Calculated properties

crystal  symmetry  functional  remark  result  experimental value
rhombohedral Cu2O4Si  R-3  r2SCAN+U  -  shear modulus 53 GPa; Young's modulus 137 GPa  -
NiAs-type MnO  P63/mmc  r2SCAN+U  -  largest atomic moment 4.20 μB; magnetisation 0.00 T; lead of parallel spins over the best other order -134.6 meV per magnetic atom  MnO (rhombohedrally distorted rocksalt, antiferromagnetic, Fm-3m): ordered moment 4.55 μB (for Mn, 7.7 K, neutron powder diffraction)
trigonal Cr2GaNaO4  P3m1  r2SCAN+U  the magnetic order is undecided  magnetic moment 0.00 μB per atom  -
orthorhombic FeRu4Ta3  Pbam  r²SCAN  -  density 13.85 g/cm³; energy above competing phases 90 meV/atom; cohesive energy 7.00 eV/atom; states at Fermi level 0.41 per eV per atom  -
hexagonal CGeMn2 (20-21)  P63/mmc  r²SCAN  -  surface energy 1.43 J/m²  -
Ga2SiTe5  C2/m  r2SCAN+rVV10  -  density 5.14 g/cm³; energy above competing phases 32 meV/atom; cohesive energy 3.17 eV/atom  -
orthorhombic SrF2 (strontium difluoride)  Amm2  r²SCAN  -  formation energy -4.21 eV per atom  SrF2 (Fm-3m): formation enthalpy -1214.6 kJ/mol (298 K)
monoclinic Au4S  P21/c  r2SCAN+rVV10  -  formation energy 0.01 eV per atom  -
hexagonal CuLuO3  P6122  r2SCAN+U  -  formation energy -2.25 eV per atom  -
triclinic FeO5ScTa  P-1  r2SCAN+U  -  volume 11.9 Å³ per atom  -
GdRuO4  Pca21  HSE  -  calculated band gap 2.58 eV  -
monoclinic B2BeC2  Pm  derived from diffusion Monte Carlo on cohesion (with LDA's fixed nodes) and from the RPA on formation and cohesion (on r2SCAN's orbitals)  -  shortfall of the RPA's cohesive energy 0.37 eV per atom  -